Simulation summary

DFT-r2SCAN gives 4H-ZnS (uniaxial [112̄0] strain of -1%) a lattice constant a of 3.810 Å, a lattice constant c of 12.49 Å, a density of 4.151 g/cm³, a mean distance to the nearest neighbour of 2.328 Å, a shortest distance from Zn to its first shell of neighbours of 2.328 Å and a longest distance from Zn to its first shell of neighbours of 2.336 Å. When unstrained ZnS (4H, P63mc) is measured, a = 3.81, c = 12.46 Å. When unstrained ZnS (wurtzite, P63mc) is measured, the density is 4.09 g/cm³ (natural mineral).
DFT-r2SCAN predicts that YAgSe2 (space group C2) has a mean electron effective mass of 0.49 electron masses.
HSEsol predicts that Mo3Pt (space group P2/m) has a volume of 15.0 Å³ per atom. Experiment gives Mo3Pt (Pm-3n) a volume of 15.50 Å³/atom (diffraction).
DFT-PBEsol predicts that Rb₂SrPb₂Se₄ (space group C2/m, No. 12) has a volume of 33.6 Å³ per atom.